DFT results

When In3PAs2 (P3m1) is calculated with PBE (remark: doubtful), the elastic stiffness c44 is 22.78 GPa, the νH is 0.295, the Vickers hardness (empirical model) is 3.699 GPa, the longitudinal sound speed in the polycrystalline material is 4.068 km/s, the S-wave velocity of the polycrystalline material is 2.193 km/s and the elastic Debye temperature θD is 238.5 K.
We ran PET-OMat-S (machine-learned potential) on Ba2VNiO6 (P4/mmm) and found that its elastic stiffness c44 is 85.28 GPa.
We ran PET-OMAD-S (machine-learned potential) on HgInGaTe4 (I-4) and found that its elastic stiffness c44 is 20.97 GPa, its νH is 0.275, its longitudinal sound speed in the polycrystalline material is 2.609 km/s, its S-wave velocity of the polycrystalline material is 1.453 km/s and its elastic Debye temperature θD is 149.8 K.
When HfZrCrN3 (P3m1) is calculated with PET-OMat-S (machine-learned potential), the elastic stiffness c44 is 156.7 GPa, the νH is 0.241, the longitudinal sound speed in the polycrystalline material is 6.538 km/s, the S-wave velocity of the polycrystalline material is 3.820 km/s and the elastic Debye temperature θD is 570.5 K.
When Ta2Ir (I4/mcm) is calculated with PET-OMat-S (machine-learned potential), the elastic stiffness c44 is 65.21 GPa, the νH is 0.363, the longitudinal sound speed in the polycrystalline material is 4.344 km/s, the S-wave velocity of the polycrystalline material is 2.012 km/s and the elastic Debye temperature θD is 259.1 K.
When InGaO3 (R32) is calculated with MACE-MPA-0 (machine-learned potential), the elastic stiffness c44 is 66.25 GPa, the νH is 0.318, the longitudinal sound speed in the polycrystalline material is 6.346 km/s, the S-wave velocity of the polycrystalline material is 3.280 km/s and the elastic Debye temperature θD is 483.6 K.
We ran MACE-MPA-0 (machine-learned potential) on Mo4GaAlC2 (P-6m2) and found that its elastic stiffness c44 is 94.30 GPa, its νH is 0.290, its longitudinal sound speed in the polycrystalline material is 6.167 km/s, its S-wave velocity of the polycrystalline material is 3.353 km/s and its elastic Debye temperature θD is 470.5 K.
We ran r²SCAN on OsRhAl2 (Fm-3m) and found that its elastic stiffness c44 is 138.0 GPa, its νH is 0.255, its longitudinal sound speed in the polycrystalline material is 6.210 km/s, its S-wave velocity of the polycrystalline material is 3.562 km/s and its elastic Debye temperature θD is 497.0 K.
When Li (Im-3m) is calculated with PBEsol, the elastic stiffness c44 is 11.07 GPa and the νH is 0.356. Measurements on Li (Im-3m) find a C44 of 9.6 GPa (single crystal) and a Poisson's ratio of 0.362 (bcc, 298 K, annealed).
We ran PET-OMAD-S (machine-learned potential) on NaLiS2 (P63/mmc) and found that its elastic stiffness c44 is 3.51 GPa.
When TiHfCN (P3m1) is calculated with PET-OMat-S (machine-learned potential), the elastic stiffness c44 is 8.88 GPa and the νH is 0.368. In experiments on TiHfCN (alloy, Fm-3m), the Poisson's ratio is 0.21 (sound velocity).
When Al3P2As (P3m1) is calculated with SevenNet-l3i5 (machine-learned potential), the elastic stiffness c44 is 32.71 GPa, the νH is 0.297, the Vickers hardness (empirical model) is 5.722 GPa, the longitudinal sound speed in the polycrystalline material is 6.853 km/s, the S-wave velocity of the polycrystalline material is 3.684 km/s and the elastic Debye temperature θD is 439.8 K.